When RbNbWO6 (Cc) is calculated with r2SCAN meta-GGA, the electronic contribution to the dielectric constant from r2SCAN is 4.40.
When rhombohedral AuCs3O (R3c, #161) is calculated with r2SCAN meta-GGA, the electronic contribution to the dielectric constant from r2SCAN is 4.15.
We ran r2SCAN meta-GGA on monoclinic O5PbSi2 (C2, #5) and found that its electronic contribution to the dielectric constant from r2SCAN is 3.17.
We ran r2SCAN meta-GGA on hexagonal KLaSe2 (P63/mmc, #194) and found that its electronic contribution to the dielectric constant from r2SCAN is 4.84.
We ran r2SCAN meta-GGA on tetragonal BrNZn2 (I-42d, #122) and found that its electronic contribution to the dielectric constant from r2SCAN is 5.08.
We ran r2SCAN meta-GGA on vacancy-ordered double perovskite Cl6Cs2Te and found that its electronic contribution to the dielectric constant from r2SCAN is 3.30.
When rhombohedral Cl3CsGe (R3m, #160) is calculated with r2SCAN meta-GGA, the electronic contribution to the dielectric constant from r2SCAN is 3.91.
When chalcopyrite CuGaS2 is calculated with r2SCAN meta-GGA, the electronic contribution to the dielectric constant from r2SCAN is 7.43. In the lab, it shows an electronic permittivity of 6.15 (chalcopyrite).
We ran r2SCAN meta-GGA on rhombohedral Br6InSc (R3, #146) and found that its electronic contribution to the dielectric constant from r2SCAN is 3.90.
When triclinic ordered GaPSe0.75S3.25 (P1, #1) is calculated with r2SCAN meta-GGA, the electronic contribution to the dielectric constant from r2SCAN is 5.61.
We ran r2SCAN meta-GGA on RbHSe (P21/m) and found that its electronic contribution to the dielectric constant from r2SCAN is 2.93.
We ran r2SCAN meta-GGA on tetragonal Bi2OS2 (P4/nmm, #129) and found that its electronic contribution to the dielectric constant from r2SCAN is 13.50.
We ran r2SCAN meta-GGA on trigonal AgAlSSe (P3m1, #156) and found that its electronic contribution to the dielectric constant from r2SCAN is 7.61.
When orthorhombic ClTl (Cmmm, #65) is calculated with r2SCAN meta-GGA, the electronic contribution to the dielectric constant from r2SCAN is 4.58. Experimentally, ClTl (Pm-3m) has an electronic permittivity of 5.1 (square of refractive index).
We ran r2SCAN meta-GGA on tetragonal Cu4Te4Ti (I-42m, #121) and found that its electronic contribution to the dielectric constant from r2SCAN is 11.87.
We ran r2SCAN meta-GGA on rhombohedral As2Cu3K3 (R-3m, #166) and found that its electronic contribution to the dielectric constant from r2SCAN is 7.26.
When rhombohedral Cl3NaSn (R3c, #161) is calculated with r2SCAN meta-GGA, the electronic contribution to the dielectric constant from r2SCAN is 3.29.
We ran r2SCAN meta-GGA on Rb2SnBr6 (P-3m1) and found that its electronic contribution to the dielectric constant from r2SCAN is 3.36.
We ran r2SCAN meta-GGA on TeO2 (Pna21) and found that its electronic contribution to the dielectric constant from r2SCAN is 4.26. In the lab, TeO2 (alpha, tetragonal paratellurite, P41212) shows an electronic permittivity of 5.38 (single crystal, along c, 300 K, FT-IR reflectance).
When TeZn is calculated with r2SCAN meta-GGA, the electronic contribution to the dielectric constant from r2SCAN is 7.85. When it is measured, the electronic permittivity is 7.28 (300 K).
When Ba(NO2)I (Pnma) is calculated with r2SCAN meta-GGA, the electronic contribution to the dielectric constant from r2SCAN is 3.54.
When BaSrTi2O6 (P63/mmc) is calculated with r2SCAN meta-GGA, the electronic contribution to the dielectric constant from r2SCAN is 5.03. Experiment gives Ba0.5Sr0.5TiO3 (alloy, Pm-3m) an electronic permittivity of 5.48 (298 K, square of refractive index, film deposited at 50% OMR, refractive index squared).
When Tl2TeO6 (P321) is calculated with r2SCAN meta-GGA, the electronic contribution to the dielectric constant from r2SCAN is 5.70.
When CsNa2BP2 (I4/mmm) is calculated with r2SCAN meta-GGA, the electronic contribution to the dielectric constant from r2SCAN is 4.47.
When hexagonal I2Pb (P-62m, #189) is calculated with r2SCAN meta-GGA, the electronic contribution to the dielectric constant from r2SCAN is 8.43. Experimentally, I2Pb (2H, P-3m1) has an electronic permittivity of 6.1 (in the basal plane).
When trigonal Ag3CsS2 (P-3m1, #164) is calculated with r2SCAN meta-GGA, the electronic contribution to the dielectric constant from r2SCAN is 4.71.
We ran r2SCAN meta-GGA on MgSc2O4 (Fd-3m) and found that its electronic contribution to the dielectric constant from r2SCAN is 3.71.
We ran r2SCAN meta-GGA on NaLi2NbSe4 (C2) and found that its electronic contribution to the dielectric constant from r2SCAN is 7.07.
We ran r2SCAN meta-GGA on hexagonal AlO3Rh (P63/mmc, #194) and found that its electronic contribution to the dielectric constant from r2SCAN is 5.58.
We ran r2SCAN meta-GGA on hexagonal BCaLaO4 (P-62m, #189) and found that its electronic contribution to the dielectric constant from r2SCAN is 3.45.
We ran r2SCAN meta-GGA on tetragonal Al3Li5P2Si2 (P-4m2, #115) and found that its electronic contribution to the dielectric constant from r2SCAN is 9.49.
When CsSbO2 (C2/c) is calculated with r2SCAN meta-GGA, the electronic contribution to the dielectric constant from r2SCAN is 3.30.